DFT results

NbV5 (P-3m1, No. 164), -2% uniaxial strain along [0001] by r2SCAN => a 4.344 angstrom, lattice constant c 5.161 angstrom, density 6.844 g/cm^3, average nearest-neighbor distance 2.510 angstrom, shortest center-to-vertex distance in the Nb coordination polyhedron 2.580 angstrom, distance from Nb to its farthest first-shell neighbor 2.665 angstrom
Pt7Cu (Fm-3m, No. 225), -2% uniaxial strain along [111] by r2SCAN => a 7.799 angstrom, density 20.02 g/cm^3, average nearest-neighbor distance 2.732 angstrom, shortest center-to-vertex distance in the Pt coordination polyhedron 2.732 angstrom, distance from Pt to its farthest first-shell neighbor 2.782 angstrom, average strain perpendicular to the loading direction 0.734 %; vs expt.: unstrained Pt7Cu (Fm-3m): a = 7.789 Å (diffraction); unstrained Pt7Cu (kitagohaite, Ca7Ge type, Fm-3m): density 19.958 g/cm³ (calculated from X-ray cell)
Al6Si5 (R-3c, No. 167), at 15 GPa by HSE06 => a 10.71 angstrom, lattice constant c 11.07 angstrom, density 2.741 g/cm^3, average nearest-neighbor distance 2.348 angstrom, shortest center-to-vertex distance in the Si coordination polyhedron 2.296 angstrom, distance from Si to its farthest first-shell neighbor 2.491 angstrom
ordered HgSe0.75Te0.25 (R3m, No. 160) by r2SCAN => a 4.449 angstrom, lattice constant c 43.58 angstrom, density 7.780 g/cm^3, average nearest-neighbor distance 2.697 angstrom, shortest center-to-vertex distance in the Hg coordination polyhedron 2.662 angstrom, distance from Hg to its farthest first-shell neighbor 2.840 angstrom
UCu2As2 (P-3m1, No. 164) by PBEsol => a 4.002 angstrom, lattice constant c 6.471 angstrom, density 9.530 g/cm^3, average nearest-neighbor distance 2.496 angstrom
Mg2Pt2Ga (Immm) by r2SCAN => a 4.068 angstrom, lattice constant b 5.514 angstrom, lattice constant c 7.695 angstrom, density 9.784 g/cm^3, average nearest-neighbor distance 2.600 angstrom
Ti2Co4CuRh (P4/mmm), at 10 GPa by PBEsol => a 3.594 angstrom, lattice constant c 13.87 angstrom, density 9.234 g/cm^3, average nearest-neighbor distance 2.478 angstrom
In2AlPAs2 (Imm2, No. 44) by PBEsol => a 4.144 angstrom, lattice constant b 4.162 angstrom, lattice constant c 17.63 angstrom, density 4.776 g/cm^3, average nearest-neighbor distance 2.513 angstrom
W4Ge3Si5 (Cm), +1.2% biaxial strain in the (010) plane by r2SCAN => a 8.033 angstrom, lattice constant b 4.586 angstrom, lattice constant c 9.328 angstrom, density 10.57 g/cm^3, average nearest-neighbor distance 2.627 angstrom, shortest center-to-vertex distance in the Si coordination polyhedron 2.612 angstrom
Zn4P2BrCl (I-4, No. 82) by r2SCAN => a 5.623 angstrom, lattice constant c 11.48 angstrom, density 4.015 g/cm^3, average nearest-neighbor distance 2.369 angstrom
MgCd4Zn2Te7 (Imm2, No. 44), -1% uniaxial strain along [100] by r2SCAN => a 4.478 angstrom, lattice constant b 4.527 angstrom, lattice constant c 45.45 angstrom, density 5.399 g/cm^3, average nearest-neighbor distance 2.754 angstrom, shortest center-to-vertex distance in the Zn coordination polyhedron 2.674 angstrom
HfTa (Pm-3m, No. 221) by PBEsol => a 3.378 angstrom, density 15.48 g/cm^3, average nearest-neighbor distance 2.926 angstrom, shortest center-to-vertex distance in the Ta coordination polyhedron 2.926 angstrom, distance from Ta to its farthest first-shell neighbor 2.926 angstrom